Computed values

K2AgTlI4 [P2/m] by PET-OMat-S (machine-learned potential) → volume 43.3 Å³ per atom
α-WO3 [P4/nmm, tetragonal] by r²SCAN → volume 13.9 Å³ per atom [expt.: volume 13.83 Å³/atom (diffraction)]
Mg2HgZn2Se5 [R3m] by r²SCAN → formation energy -0.95 eV per atom
TiAu5 [Cmmm, orthorhombic], under 5 GPa by CHGNet 0.3.0 (machine-learned potential) → lowest optical phonon at the zone centre (negative if imaginary) 42.42 cm⁻¹
Cs2Ag2TiSe4 [C222, orthorhombic] by HSE → calculated smallest direct gap 2.699 eV, hole mass (harmonic mean over directions) 0.718 m_e
HfPtCu2 [P4/mmm, tetragonal] by r²SCAN → formation energy -0.35 eV per atom
ScPt2Ni [P4/mmm, tetragonal] by r²SCAN → density of states within about 0.2 eV of the Fermi level 0.517 states/eV per atom, mean Fermi velocity 3.696 10⁵ m/s, spin polarisation near the Fermi level -64.67 %, largest spin moment on one atom 0.574 μB
GeSi4 [I-4m2], at 1.5 GPa by DD-PBE0 → calculated smallest direct gap 0.888 eV
Y2OsAgC [P4/mmm, tetragonal] by GGA-PBEsol → volume 18.8 Å³ per atom
Fe6AlGe [P4/mmm, tetragonal] by HSE (remark: doubtful: it relaxed to a cell whose proportions differ from the given one's by over 8%) → volume 13.0 Å³ per atom
SO2 [P2_12_12_1, orthorhombic], under 4 GPa by r²SCAN+D3(BJ) → volume 13.9 Å³ per atom [expt.: SO2 (Aea2) at ambient pressure: volume 18.45 Å³/atom (143 K, diffraction)]
CaMnCr4Se8 [F-43m, cubic], [111] axis strained uniaxially by -1% by HSE → lowest optical phonon at the zone centre (negative if imaginary) 82.91 cm⁻¹
Pb6SiO8 [F-43m, cubic] by r²SCAN → formation energy -1.61 eV per atom
Hf6MoWCo4 [I4/mmm] by BEEF-vdW → formation energy -0.25 eV per atom
HfTiCu [P4/nmm] by GGA-PBEsol (remark: without LO-TO splitting) → highest zone-center phonon frequency 292 cm⁻¹
YPt3Ge [P4mm, tetragonal] by r²SCAN → resistivity from phonons at 300 K (in the basal plane) 22.52 μΩ cm, resistivity from phonons at 300 K (along c) 13.47 μΩ cm, electron-phonon coupling constant λ 0.362, electrons' mean free path at 300 K 8.443 nm